Simulation summary

With PBEsol, we obtain for the (11-20) surface plane of ordered Ga0.5Al0.5P0.5Sb0.5 (R3m) (6.2 Å thick layer) a mean distance to the nearest neighbour of 2.431 Å, a distance between the film's outermost nuclei of 4.928 Å and a shortest distance between two atoms of 2.330 Å.
With r²SCAN+D3(BJ), we obtain for a sheet of YCl3 (C2/m) (2 layers) (remark: doubtful) an electron effective mass of 1.41 m_e.
With LDA, we obtain for the (001) surface plane of B-tantala (5.4 Å thick layer) an ionization potential of 7.8 eV.
With MACE-MPA-0 (machine-learned potential), we obtain for ordered PtAl0.25Ga1.75 (P-43m) a bulk modulus of 93 GPa.
With PBE, we obtain for the (10-10) surface plane of delafossite RhCuO2 (R-3m) (4.5 Å thick layer) a mean distance to the nearest neighbour of 1.858 Å, a distance between the film's outermost nuclei of 3.231 Å and a shortest distance between two atoms of 1.770 Å.
With PBEsol, we obtain for Ni2CoRh3 (R32) a density of 10.94 g/cm³, a mean distance to the nearest neighbour of 2.558 Å, a lattice constant a of 4.536 Å, a lattice constant c of 12.40 Å, a mean distance from Co to its 12 nearest neighbours of 2.590 Å and a mean distance from Ni to its 12 nearest neighbours of 2.589 Å.
With PBE, we obtain for BeSiP2 (R3m) (remark: doubtful: it includes the strain energy of another functional's geometry) a formation energy of -0.3 eV/atom.
With PBEsol, we obtain for the (110) surface plane of Nb (niobium metal) (4.6 Å thick layer) a density of states within about 0.2 eV of the Fermi level of 1.331 states/eV per atom.
With PBEsol, we obtain for a (11-20) film of HfSiC2 (about 10 Å thick (on the ordered crystal's own axes), with Ti for the outermost Hf) an ionization potential of 4.1 eV.
Calculations on the (11-20) surface plane of ordered AlAs0.5Sb0.5 (R3m) (12.7 Å thick layer) with PBEsol yield an ionization potential of 5.0 eV.
With PBEsol, we obtain for SrCa3Zn2N4 (Amm2) a density of 3.969 g/cm³, a mean distance to the nearest neighbour of 2.056 Å, a lattice constant a of 5.132 Å, a lattice constant b of 5.141 Å, a lattice constant c of 12.52 Å and a mean distance from Ca to its 5 nearest neighbours of 2.538 Å.
With revPBE+D3(BJ), we obtain for the (010) surface plane of InCuSSe (Cc) (8.1 Å thick layer) a theoretical smallest direct gap of 0.839 eV. In the lab, bulk InCuSSe (I-42d) shows a band gap of 1.25 eV (powder, diffuse reflectance).
With PBEsol, we obtain for MnRh2O4 (I41/amd) a largest spin moment on one atom of 4.161 μB.
With PBEsol, we obtain for LiSbSe2 (R-3m) a lattice constant a of 4.006 Å and a lattice constant c of 19.34 Å.
Calculations on the (001) surface plane of PtTiSi (Pnma) (18.3 Å thick layer) with PBEsol yield a mean distance to the nearest neighbour of 2.463 Å, a distance between the film's outermost nuclei of 16.84 Å and a shortest distance between two atoms of 2.367 Å.
Calculations on GdCl3 (P63/m) with PBE yield a lattice constant a of 7.563 Å, a lattice constant c of 4.056 Å, a density of 4.357 g/cm³, a mean distance to the nearest neighbour of 2.814 Å and a shortest distance between two atoms of 2.814 Å. In experiments on it, a = 7.363, c = 4.105 Å (Y(OH)3 type, 298 K) and the density is 4.52 g/cm³.